compound  space group  theory  enthalpy of formation [eV/atom]  experimental value
rhombohedral KNbO3  R3m  r2SCANh  -2.8  KNbO3 (orthorhombic perovskite, Amm2): formation enthalpy -1336 kJ/mol, or -2.769 eV/atom (powder, 298 K, oxide melt solution calorimetry with thermochemical cycle)
strontium hafnium tantalum oxide Sr2Hf2Ta2O11  P2_1/c  HSE06 hybrid DFT  -3.3  -
intermetallic BaHgBi  P6_3/mmc  r2SCAN meta-GGA  -0.7  -
ordered Rb0.5Na0.5NO3  C2  r2SCAN meta-GGA  -1.0  -
NiMnTeO6  P312  DFT (PBE)  -1.1  -
vanadium iridium boride V2IrB2  P4/mbm  r2SCAN meta-GGA  -0.7  -
Na2PbSiO5  P4/nmm  r2SCAN meta-GGA  -2.0  -
KMoF4  C2/m  r2SCAN meta-GGA  -2.8  -
Fe2SbO6  C2/m  r2SCAN meta-GGA  -1.4  -
Mn4AsCl5  Cmmm  r2SCAN+U  -1.2  -
ScOs2  Fd-3m  r2SCAN meta-GGA  -0.3  -
chromium vanadium sulfide Cr3VS6  R3  r2SCAN meta-GGA  -1.1  -
dysprosium scandium germanide DyScGe  I4/mmm  r2SCAN meta-GGA  -0.8  -
GdYZr3N5  R3m  r2SCAN meta-GGA  -1.9  -
lithium bismuth telluride LiBiTe2  P3m1  r2SCAN+rVV10  -0.6  -
intermetallic HoPt3  Pm-3m  DFT (PBE)  -1.0  -